DFT results

Q: What does vdW-DF-cx give for KCu4AsS4 (P21)?
A: The formation energy is -0.40 eV/atom.

Q: What does DFT-LDA give for CsCl-type ScRu?
A: The formation energy is -0.54 eV/atom.
When ScRu (Pm-3m) is measured, the formation enthalpy is -89 kJ/mol (powder, direct synthesis calorimetry).